Simulation summary

## CdMgSSe in No. 25
DFT-LDA results
volume per atom: 25.0 A^3/atom

## rock-salt lanthanum monosulfide in No. 225
PET-OMAD-S (machine-learned potential) results
volume per atom: 24.7 A^3/atom
experimental value: volume = 24.24 Å³/atom (diffraction)